Simulation summary

Formula & Space group & Case & Theory & Remark & Result & lab value \\
\hline
cassiterite (tin(IV) oxide) & - & (1 0 1) slab, 8.0 Å film & DFT-r2SCAN & - & IP 7.47 eV & SnO2 (rutile, P42/mnm): ionisation energy 8.5 eV \\
AuKRbP & Amm2, #38 & carbon atom occupying a phosphorus lattice site (CP) (4-fold site), 1 in 8 & vdW-DF2 & doubtful & theoretical maximum gap around the Fermi energy 0.315 eV & - \\
potassium hexafluororhodate(IV) & P-3m1, #164 & - & DFT-PBEsol & - & net spin moment 0.11 μB per atom & - \\
Au2RbCs3Sb2 & Pm, #6 & selenium atom occupying an antimony lattice site (SeSb) (site 2 of 2), 1 in 8 & DFT-r2SCAN & doubtful & M_tot per cell 0.250 μ_B; maximum local spin moment 0.020 μ_B & - \\
CuAuSrGe2(1 0 0) surface & I-4m2, #119 & 8.7 Å film & DFT (LDA) & - & WF 3.90 eV & - \\
AgZrMg(1 1 0) surface & P4/nmm, #129 & 11.6 Å film & rMS-RPBEl & - & WF 3.79 eV & - \\
PdCo2Si2 & P4/mbm, #127 & - & PET-OMat-S (machine-learned potential) & - & mean atomic volume 11.9 A^3/atom & - \\
Sn3GaPt12 & P4/mmm, #123 & gold atom occupying a platinum lattice site (AuPt) (site 2 of 5), 1 in 24 & r2SCAN+rVV10+SOC & - & D(E) averaged from about 0.4 eV below to about 0.4 eV above EF 0.333 states/eV per atom & - \\
MgHg2Te3 & Imm2 & (100) surface, 9.2 Å film & HSEsol & - & IP 5.72 eV & - \\
chromium tetraphosphide(0 0 1) surface & C2/c, #15 & 5.3 Å film & DFT-r2SCAN & - & theoretical electronic band gap 0.00 eV & - \\
Hg4ZnSe2Te3 & Imm2 & neutral Se interstitial, 30-atom cell, from the pure elements & DFT-HSE06 & doubtful: it includes the strain energy of another functional's geometry & E_f 1.20 eV & - \\
MoKPO5Cl(1 0 0) surface & P4/nmm, #129 & 9.7 Å film & rMS-RPBEl & - & IP 5.08 eV & - \\
Ruddlesden-Popper Cd2Rb3Cl7(0 0 1) surface & - & 13.1 Å film & DFT-HSE06 & - & electron affinity χ 2.98 eV & - \\
TiSbSe4 & - & 2D sheet & HISS & - & D(E) averaged from about 0.4 eV below to about 0.4 eV above EF 0.242 states/eV per atom & - \\
thortveitite (scandium pyrosilicate) & - & - & DFT-PBEsol & - & ΔEf -3.27 eV/atom & - \\
chromium(V) fluoride & C2/c, #15 & chlorine atom occupying a fluorine lattice site (ClF) (site 2 of 3), 1 in 30 & DFT-HSE06 & doubtful & theoretical maximum gap around the Fermi energy 1.492 eV & - \\
NbZr2HfN4 & R-3m, #166 & - & DFT-HSE06 & - & D(E) averaged from about 0.2 eV below to about 0.2 eV above EF 0.306 states/eV per atom & - \\
Mo2WTa & P4/mmm, #123 & neutral molybdenum-site vacancy (VMo), 32-atom cell & OFR2 & - & D(E) averaged from about 0.4 eV below to about 0.4 eV above EF 0.589 states/eV per atom & - \\
rock-salt barium polonide(1 1 0) surface & - & 12.5 Å film & DFT-r2SCAN & - & theoretical electronic band gap 1.44 eV & - \\
HgLi2Br4 & P-42m, #111 & - & DFT-r2SCAN & - & cell length a 5.928 Å; lattice parameter c 5.811 Å & - \\
Zr2In3Tl5Te8 & P1, #1 & - & DFT-r2SCAN & - & harmonic average of the effective mass of holes over crystal directions 0.428 m₀; formation energy referenced to the C2/m phases of Tl4ZrTe4 and In4ZrTe4 -2.570 meV atom⁻¹ & - \\
Ca3Au4Zn2In2 & P-3m1 & neutral In-on-Au antisite (3-fold site), 33-atom cell, from the pure elements & DFT-HSE06 & doubtful: it includes the strain energy of another functional's geometry & E_f 0.79 eV & - \\
Zn2AuBaSi & I4mm, #107 & - & DFT (LDA) & - & D(E) averaged from about 0.2 eV below to about 0.2 eV above EF 0.381 states/eV per atom & - \\
AuScBaS3(0 1 0) surface & P2_1/m, #11 & 7.8 Å film & HISS & - & theoretical smallest valence-to-conduction band gap at the same k-point 3.239 eV & - \\
Mo4Sc3(1 0 1) surface & I4/mmm, #139 & 9.4 Å film & DFT-HSE06 & - & WF 3.49 eV & - \\
HfRu2In & P4/mmm & - & MS0 & - & D(E) averaged from about 0.4 eV below to about 0.4 eV above EF 0.612 states/eV per atom & - \\
Zr5RuCo4 & P4/mmm & (110) surface, 6.7 Å film & DFT-PBEsol & - & D(E) averaged from about 0.2 eV below to about 0.2 eV above EF 0.770 states/eV per atom; spin polarization near the Fermi level 0.70 %; maximum local spin moment 0.389 μ_B & - \\
VMo2CrN4 & P-6m2 & - & DFT-r2SCAN & - & mean atomic volume 9.1 A^3/atom & - \\
layered perovskite distrontium titanate & - & - & TPSS & doubtful: it includes the strain energy of another functional's geometry & ΔEf -3.13 eV/atom & formation enthalpy -2287.4 kJ/mol (298 K) \\
AuMoV2 & - & (100) thin film, about 9 Å thick (on the ordered crystal's own axes), with Pt for the outermost Au & DFT-r2SCAN & doubtful & WF 4.01 eV & - \\
SrBaS2O8 & P-3m1, #164 & vanadium atom occupying a sulfur lattice site, 1 in 6 & DFT-r2SCAN & - & M_tot per cell 1 μ_B; maximum local spin moment 0.290 μ_B & - \\
CeCsS2(11-20) surface & R-3m, #166 & 4.2 Å film & rMS-RPBEl & doubtful: it includes the strain energy of another functional's geometry & surface energy γ 0.30 J/m2 & - \\